First-principles data

GGA-PBE gives trigonal YScGaN3 [P3m1, #156] a static dielectric constant κ of 58.0.
GGA-PBE gives wurtzite CuI [P63mc, #186] (remark: doubtful) a static dielectric constant κ of 7.7. When CuI (F-43m) is measured, the static permittivity is 6.5 (experimental value quoted from Hanson et al.).
GGA-PBEsol predicts that InGaCdO4 [R3m] (on the lattice of InGaZnO4) (remark: doubtful) has a static dielectric constant κ of 10.3.
GGA-PBEsol gives Zn2SSe [P3m1] a static dielectric constant κ of 9.5.
GGA-PBE gives PbF2 [Fm-3m] a static dielectric constant κ of 32.7. When PbF2 (Fm-3m) is measured, the static permittivity is 29 (fluorite, single crystal, 298 K).
GGA-PBE gives wurtzite MgTe [P63mc, #186] a static dielectric constant κ of 8.0. As measured, it has a static permittivity of 6.1 (β, wurtzite).
GGA-PBE gives antifluorite Na2Se [Fm-3m, #225] (-1% uniaxial strain parallel to [001]) a static dielectric constant κ of 7.2.
GGA-PBEsol predicts that wurtzite BN (biaxial ε∥ = -1%, (11-20) plane) has a static dielectric constant κ of 6.7. In experiments on unstrained BN (phase not stated), the static permittivity is 4.1 (ceramic, at 1 MHz).